Simulation summary

Formula & Space group & System & Method & Calculated band gap [eV] & experiment \\
\hline
Cr3P & I-4 & no spin & DFT (PBE) & 0.00 & - \\
Bi2Mg2Ba & P-3m1 & - & r2SCANh & 1.43 & - \\
NiFeP & Pnma & - & r2SCAN meta-GGA & 0.00 & - \\
ScNi3NaO5 & P2/m & - & r2SCAN meta-GGA & 2.40 & - \\
CuBiS2 & P-3m1 & - & HSE06 hybrid DFT & 0.42 & CuBiS2 (Pnma): band gap 1.65 eV (approximate value) \\
Mg2(OH)3Cl & Pmn21 & - & r2SCAN+rVV10 & 5.25 & - \\
columbite-type SnO2 & - & - & HSE06 hybrid DFT & 3.22 & SnO2 (Pbcn): band gap 3.74 eV (film, optical transmission) \\
LaCa2H7 & P3m1 & - & r2SCANh & 1.28 & - \\
Cs3TlTeS & Pmn21 & - & HSE06 hybrid DFT & 2.08 & - \\
Be2Sc & P63/mmc & - & rev-vdW-DF2 & 0.00 & - \\
ThLuO2N & P3m1 & - & HSE06 hybrid DFT & 4.35 & - \\
PtPbTe & Pca21 & - & HSE06 hybrid DFT & 0.00 & - \\
Fe7Ge4O16 & P2/m & - & r2SCAN+U & 0.41 & - \\
SrTlCs2Br5 & Ima2 & - & r2SCAN meta-GGA & 4.11 & - \\
Tl3BrF2 & P4mm & - & HSEsol & 3.12 & - \\
Li3Ni4Al3O10 & P2/m & - & r2SCAN+U & 3.68 & - \\